{"formula": "Y2TiAlO6 (yttrium titanium aluminum oxide)", "sg": "Fm-3m, #225", "xc": "GGA-PBEsol", "remark": "doubtful", "DOS near E_F (about ±0.2 eV) [states/eV per atom]": 0.409}
{"formula": "ordered SrGa1.5Al2.5", "sg": "P2, #3", "case": "at 1 GPa", "xc": "r²SCAN", "DOS near E_F (about ±0.2 eV) [states/eV per atom]": 0.209}
{"formula": "B2 MnNi", "xc": "GGA-PBEsol", "DOS near E_F (about ±0.2 eV) [states/eV per atom]": 0.764, "mean Fermi velocity ⟨v_F⟩ [10⁵ m/s]": 3.536, "near-E_F spin polarization [%]": -64.16, "G_VRH [GPa]": 50.04, "VRH Young's modulus [GPa]": 137.0, "stiffness matrix element C11 [GPa]": 188.9}
{"formula": "Ta2VTiSi4 (tantalum vanadium titanium silicide)", "sg": "Pmm2, #25", "xc": "GGA-PBEsol", "DOS near E_F (about ±0.2 eV) [states/eV per atom]": 0.432}
{"formula": "TiMoS4 (titanium molybdenum sulfide)", "sg": "Pm, #6", "xc": "LDA (VWN)", "DOS near E_F (about ±0.2 eV) [states/eV per atom]": 0.585}
{"formula": "Pt2AgCu5 intermetallic", "sg": "Cmmm, #65", "case": "+0.75% (010) biaxial strain", "xc": "GGA-PBE", "remark": "doubtful", "DOS near E_F (about ±0.2 eV) [states/eV per atom]": 0.364}
{"formula": "Ta2Ru2CN3", "sg": "C2/m, #12", "xc": "GGA-PBE", "DOS near E_F (about ±0.2 eV) [states/eV per atom]": 0.442}
{"formula": "L12 Fe3Ni", "xc": "WC", "DOS near E_F (about ±0.2 eV) [states/eV per atom]": 1.408, "mean Fermi velocity ⟨v_F⟩ [10⁵ m/s]": 2.590, "near-E_F spin polarization [%]": 16.94, "largest local spin magnetic moment μ_spin [μB]": 1.818}
{"formula": "AlInMnNi intermetallic", "sg": "P4/mmm, #123", "case": "(001)-plane biaxial strain: +3%, cell clamped out of plane", "xc": "GGA-PBE", "DOS near E_F (about ±0.2 eV) [states/eV per atom]": 0.549, "near-E_F spin polarization [%]": -7.20, "largest local spin magnetic moment μ_spin [μB]": 3.105, "strain energy per atom [meV atom⁻¹]": 15.03, "average in-plane stress (tensile positive) [GPa]": 5.597}
{"formula": "Ca3GaN3", "sg": "P4/mmm", "xc": "r²SCAN", "DOS near E_F (about ±0.2 eV) [states/eV per atom]": 0.220}
{"formula": "MnFePd6 intermetallic", "sg": "Fm-3m, #225", "case": "+3% (001) biaxial strain", "xc": "r²SCAN", "DOS near E_F (about ±0.2 eV) [states/eV per atom]": 0.646, "largest local spin magnetic moment μ_spin [μB]": 4.125}
{"formula": "RuIrSi4 (ruthenium iridium silicide)", "sg": "P4/mmm, #123", "xc": "GGA-PBEsol", "DOS near E_F (about ±0.2 eV) [states/eV per atom]": 0.564}
{"formula": "Ni2ZnPb", "sg": "Fm-3m", "xc": "GGA-PBE", "DOS near E_F (about ±0.2 eV) [states/eV per atom]": 0.540, "mean Fermi velocity ⟨v_F⟩ [10⁵ m/s]": 5.988}
{"formula": "C15 ZrFe2", "sg": "Fd-3m, #227", "xc": "GGA-PBEsol", "DOS near E_F (about ±0.2 eV) [states/eV per atom]": 0.871, "near-E_F spin polarization [%]": -14.93, "G_VRH [GPa]": 74.44, "VRH Young's modulus [GPa]": 195.6, "stiffness matrix element C11 [GPa]": 251.7, "stiffness matrix element C12 [GPa]": 136.7, "observed": "shear modulus 75.6 GPa (longitudinal and transverse sound velocities), Young's modulus 186 GPa (polycrystal, sound velocities)"}
{"formula": "Tl5Sb4Bi", "sg": "I-4m2", "xc": "DFT-LDA", "DOS near E_F (about ±0.2 eV) [states/eV per atom]": 0.160}
{"formula": "Zr2NbVSi4", "sg": "Pmmm", "xc": "GGA-PBE", "DOS near E_F (about ±0.2 eV) [states/eV per atom]": 0.625}
{"formula": "WN (tungsten nitride)", "sg": "P6_3/mmc, #194", "xc": "AM05", "DOS near E_F (about ±0.2 eV) [states/eV per atom]": 0.306}
{"formula": "Ca6MgTl intermetallic", "sg": "R-3m, #166", "case": "-1.5% (0001) biaxial strain", "xc": "r²SCAN", "DOS near E_F (about ±0.2 eV) [states/eV per atom]": 0.691, "strain energy per atom [meV atom⁻¹]": 3.192, "average in-plane stress (tensile positive) [GPa]": -0.909}
{"formula": "Sn4SiC3", "sg": "Pmm2, #25", "xc": "r²SCAN+rVV10", "DOS near E_F (about ±0.2 eV) [states/eV per atom]": 0.346}
{"formula": "HfMoS4 (hafnium molybdenum sulfide)", "case": "isolated sheet", "xc": "r²SCAN", "DOS near E_F (about ±0.2 eV) [states/eV per atom]": 0.452}
{"formula": "TaSe2 (tantalum selenide)", "case": "isolated sheet", "xc": "GGA-PBEsol", "DOS near E_F (about ±0.2 eV) [states/eV per atom]": 0.602}
{"formula": "Ta2NbRu3 intermetallic", "sg": "P4/mmm, #123", "case": "-3% (001) biaxial strain", "xc": "GGA-PBEsol", "DOS near E_F (about ±0.2 eV) [states/eV per atom]": 0.892}
{"formula": "Pb2ZnSeTe2", "sg": "I4mm, #107", "case": "using the Pb2CdSeTe2 cell parameters", "xc": "DFT-LDA", "remark": "doubtful", "DOS near E_F (about ±0.2 eV) [states/eV per atom]": 0.109}
{"formula": "ScTi6Mo intermetallic", "sg": "P-6m2, #187", "xc": "GGA-PBEsol", "DOS near E_F (about ±0.2 eV) [states/eV per atom]": 1.334}
{"formula": "CoNiAl2 intermetallic", "sg": "P4/mmm, #123", "xc": "GGA-PBE", "DOS near E_F (about ±0.2 eV) [states/eV per atom]": 0.551, "mean Fermi velocity ⟨v_F⟩ [10⁵ m/s]": 3.879}
{"formula": "ordered PtNiSi0.5Ge1.5", "sg": "Pm, #6", "xc": "GGA-PBE", "DOS near E_F (about ±0.2 eV) [states/eV per atom]": 0.326}
{"formula": "FeCoPt2", "sg": "Cmmm", "xc": "PW91", "DOS near E_F (about ±0.2 eV) [states/eV per atom]": 0.932, "mean Fermi velocity ⟨v_F⟩ [10⁵ m/s]": 3.280, "near-E_F spin polarization [%]": -57.92, "largest local spin magnetic moment μ_spin [μB]": 3.028}
{"formula": "PtAs2O6", "sg": "P-31m, #162", "xc": "WC", "DOS near E_F (about ±0.2 eV) [states/eV per atom]": 0.341}
{"formula": "GaAlNP", "sg": "Pmm2, #25", "case": "(001)-plane biaxial strain: +2%, cell clamped out of plane", "xc": "AM05", "remark": "doubtful", "DOS near E_F (about ±0.2 eV) [states/eV per atom]": 0.030}
{"formula": "Ag3Sb", "sg": "Pmm2", "xc": "DFT-LDA", "DOS near E_F (about ±0.2 eV) [states/eV per atom]": 0.274}
{"formula": "Ba2NbTiO6 (barium niobium titanium oxide)", "sg": "P4/mmm, #123", "xc": "rSCAN", "DOS near E_F (about ±0.2 eV) [states/eV per atom]": 0.203}
{"formula": "Ge2Ga2Se5", "sg": "P-3m1, #164", "xc": "rev-vdW-DF2", "DOS near E_F (about ±0.2 eV) [states/eV per atom]": 0.191}